NiC2N2H4S4 (P21/c): calculated and measured properties

Volume
- measured: 14.81 Å³/atom (100 K, diffraction)
- calculated, r2SCAN+rVV10: 14.12 Å³/atom
- calculated, rVV10: 14.52 Å³/atom